Computed values

Q: What does rev-vdW-DF2 give for SnGeO3 (C2/m, No. 12) ((001) in-plane biaxial strain of -1.5%)?
A: The effective mass of electrons is 0.35 m0.

Q: What does MACE-MPA-0 (machine-learned potential) give for KNa2AuO2 (I4mm, No. 107)?
A: The elastic stiffness coefficient c11 is 65.55 GPa, the elastic stiffness coefficient c12 is 19.96 GPa, the elastic stiffness coefficient c13 is 29.62 GPa, the elastic stiffness coefficient c33 is 45.18 GPa and the elastic stiffness coefficient c44 is -1.17 GPa.

Q: What does GGA-PBEsol give for TiTa2NbC4 (Cm, No. 8) ((010) in-plane biaxial strain of +3%)?
A: The longest center-to-vertex distance in the Ti coordination polyhedron is 2.262 angstrom and the εzz (z normal to the (010) plane) is -1.573 %.

Task: estimate the PET-OMAD-S (machine-learned potential) result for MoZr5N6 (P-6m2, No. 187).
Answer: ΔEf -1.65 eV atom⁻¹

Task: estimate the GGA-PBEsol result for Zr2Ga3Al3 (I-4m2, No. 119) ((001) in-plane biaxial strain of +0.8%).
Answer: electronic density of states near the Fermi level (within about 0.2 eV) 0.266 states/eV per atom, E_strained − E_unstrained 1.568 meV per atom and mean in-plane stress (negative in compression) 1.915 GPa

Q: What does PBE+D3 give for Sb2S2Te (I4/mmm, No. 139) (under 2 GPa pressure) (remark: doubtful)?
A: The electronic density of states near the Fermi level (within about 0.2 eV) is 0.134 states/eV per atom.

Q: What does rSCAN give for a sheet of BiSbSeTe2?
A: The effective mass of electrons is 0.11 m0.

Task: estimate the DFT-LDA result for CuGeAl2S5 (P3m1, No. 156).
Answer: volume per atom 16.6 Å3/atom

Task: estimate the GGA-PBEsol result for CdS (P6_3/mmc, No. 194) (+2% uniaxial strain parallel to [11-20]).
Answer: mean lateral strain ε_lat -0.698 %

Task: estimate the GGA-PBEsol result for SC16 GaAs (Pa-3, No. 205) (under 4 GPa pressure) (remark: doubtful; without LO-TO splitting).
Answer: highest phonon wavenumber at q = 0 (without LO–TO splitting) 271 cm^-1
As measured, GaAs (F-43m) at ambient pressure has a highest zone-centre phonon of 269 cm⁻¹ (far-infrared ellipsometry).

Task: estimate the GGA-PBE result for IrPtGeSi (Pm, No. 6) ((001) in-plane biaxial strain of +3.6%).
Answer: lattice constant a 5.726 angstrom, b-axis lattice constant 3.765 angstrom, unit-cell parameter c 6.007 angstrom, ρ_calc 12.51 g/cm^3, ⟨dNN⟩ 2.456 angstrom and shortest Si–neighbor distance in the first coordination shell 2.410 angstrom

Task: estimate the MS2 result for AuMn (Pm-3m, No. 221) (remark: not the ground state).
Answer: magnetic moment per atom 2.15 μB/atom

Q: What does r2SCAN meta-GGA give for Cs3AuSe (P6_3/mmc, No. 194)?
A: The effective mass of electrons is 0.59 m0.

Q: What does GGA-PBEsol give for Al2PAs (R3m, No. 160)?
A: The effective mass of electrons is 0.31 m0.

Q: What does DFT-LDA give for Al3InN4 (I4/mmm, No. 139) (+2.4% uniaxial strain parallel to [001])?
A: The effective mass of electrons is 0.34 m0.

Task: estimate the GW (G0W0@PBE) result for InAl2P2As (P3m1, No. 156) (shear strain of +3.38% between the [1-100] and [11-20] directions).
Answer: calculated band gap 0.97 eV